Computed values

Cd3SeTe2 (Cm), substitutional Bi impurity at the Te site (Bi_Te) (site 3 of 4), 1 in 12 | LDA (remark: doubtful: it includes the strain energy of another functional's geometry) | substitution energy E_sub 1.82 eV
vacancy-ordered double perovskite cesium tellurium bromide, substitutional O impurity at the Br site (O_Br), 1 in 24 | GGA-PBEsol | computed largest gap near EF 1.651 eV | computed energy gap between occupied and unoccupied states 0.000 eV; vs measured: undoped Cs2TeBr6 (Fm-3m): optical gap 2.68 eV (powder, UV-visible absorption)
Ni5GaSe2 (I4/mmm), 2D form, 1 layer | HSE06 (remark: doubtful) | work function 5.01 eV
KV2Br6 (P-31m) | GGA-PBEsol | magnetic moment per atom 0.56 μB/atom
Al6PAs5 (C2), (100) slab, 17.9 Å film | r²SCAN | E_vac − E_CBM 4.32 eV
CoRh3Cu4Al8 (Imm2) | TM (remark: doubtful: it includes the strain energy of another functional's geometry) | alloy formation enthalpy from the Cmme parent compounds RhCuAl2 and CoCuAl2 4.653 meV atom⁻¹
Co5Pt4 (I4/mmm) | r²SCAN | formation energy per atom -0.13 eV/atom
RhCoCu2Al6 (P3m1), neutral antisite Co on the Al sublattice (Co_Al) (next to 6 Al, 4 Cu and 1 Rh), 30-atom cell, from the pure elements | HSE06 (remark: doubtful: it includes the strain energy of another functional's geometry) | formation energy 0.54 eV
InGaS3 (P61), substitutional Se impurity at the S site (Se_S) (site 2 of 3), 1 in 18 | HISS (remark: doubtful: the cell isn't fully relaxed) | computed largest gap near EF 3.610 eV | computed energy gap between occupied and unoccupied states 3.610 eV; vs measured: undoped InGaS3 (P61): band gap 2.73 eV (imaging spectroscopic ellipsometry)
Ge2SSe (P3m1), neutral Ge vacancy (V_Ge) (site 5 of 6), 48-atom cell, from the pure elements | HSE06 (remark: doubtful: it includes the strain energy of another functional's geometry) | formation energy -0.37 eV
Rb2KP (Cmcm) | GGA-PBEsol | average volume per atom 37.3 Å3/atom
Zr4CoNi (Cmme) | MACE-MPA-0 (machine-learned potential) | shear modulus (VRH average) 28.43 GPa | polycrystalline Young's modulus (Hill) 79.11 GPa | highest Γ-point phonon frequency of the simulation cell 189.1 cm-1 | Voigt-Reuss-Hill Poisson ratio ν_VRH 0.392 | longitudinal wave velocity of the polycrystalline aggregate 4.712 km/s | transverse sound velocity vt of the polycrystalline aggregate 1.989 km/s
Y3ScTe8 (C2) | r²SCAN | electronic DOS in a window of about ±0.4 eV centered on the Fermi energy 0.359 states/eV per atom | alloy formation enthalpy from the Immm parent compounds ScTe2 and YTe2 7.508 meV atom⁻¹
HfTi2Sb (Cmcm), (010) surface, 10.0 Å film | HSE06 (remark: doubtful: it includes the strain energy of another functional's geometry) | γ_surf 1.72 J m⁻²
KNa2YBrCl5 (P1) | HSE06 | formation energy per atom -2.16 eV/atom
HgAs2 (P-3m1), (11-20) slab, 7.4 Å film | optB88-vdW | valence band maximum below the vacuum level 4.58 eV
Be2CuGaTe4 (I-42m), substitutional In impurity at the Ga site (In_Ga), 1 in 4 | r²SCAN | substitution energy E_sub 0.11 eV
LaRhCuZn (R3m), (11-20) slab, 4.3 Å film | r²SCAN | work function 3.81 eV
GeSi3C3Sn (P3m1), neutral interstitial Ge (Ge_i), 48-atom cell, from the pure elements | GGA-PBEsol (remark: doubtful: the cells may differ in a second way, such as a distortion that only some of them made, so their differences needn't come from the stated change) | formation energy -1.38 eV
ZnMoF6, sheet | r²SCAN | maximum site-projected spin moment 1.262 μ_B
Ti2TaSb (P4/mmm), (110) slab, 9.7 Å film | SevenNet-0 (machine-learned potential) | γ_surf 1.18 J m⁻²
PdAl4Si (I41/amd), (110) slab, 10.5 Å film | r²SCAN (remark: doubtful) | electronic DOS in a window of about ±0.2 eV centered on the Fermi energy 0.323 states/eV per atom
Sc3PtNi2 (P4/mmm), (101) slab, 12.0 Å film | MACE-MPA-0 (machine-learned potential) | γ_surf 1.51 J m⁻²
Y8FeGa2 (C2/m) | HSE06 | electronic DOS in a window of about ±0.4 eV centered on the Fermi energy 0.640 states/eV per atom
In2GaSe2S (P3m1), substitutional Br impurity at the Se site (Br_Se) (site 2 of 4), 1 in 16 | r2SCAN+rVV10 (remark: doubtful: the moment doesn't fit the electron count, so bands are partly filled on this k-mesh) | total magnetic moment per cell 0.778 μ_B | maximum site-projected spin moment 0.068 μ_B
ZrNbGa (P4/nmm), (100) slab, 5.7 Å film | GGA-PBEsol | work function 3.69 eV
Zr4AgZn (P4/mmm) | BEEF-vdW | electronic DOS in a window of about ±0.4 eV centered on the Fermi energy 0.819 states/eV per atom
Zr3RuRh2 (P-3m1), (10-10) slab, 4.0 Å film | LDA | work function 3.82 eV
Cr4Al (I4/m), (110) surface, 13.6 Å film | HSE03 (remark: doubtful: it includes the strain energy of another functional's geometry) | γ_surf 3.66 J m⁻²
Pb2OPo (P4/nmm) | HSE06 | computed electronic band gap 0.94 eV
In2NAs (Pmc21), (110) slab, 6.7 Å film | HSE06 | E_vac − E_CBM 4.13 eV
Bi4Sb2Se4Te5 (Cm), 2D form, 1 layer | r2SCAN+rVV10 (remark: doubtful) | E_vac − E_CBM 4.55 eV